How well do first-principles methods describe KSbP2O8 (R-3)?

### Lattice constant a
| source | value | notes |
|---|---|---|
| expt. | 4.762 Å | - |
| DFT (r2SCAN) | 4.783 Å | calculated |
| DFT-PBE | 4.855 Å | calculated |

### Lattice constant c
| source | value | notes |
|---|---|---|
| expt. | 25.409 Å | - |
| DFT (r2SCAN) | 25.45 Å | calculated |
| DFT-PBE | 26.17 Å | calculated |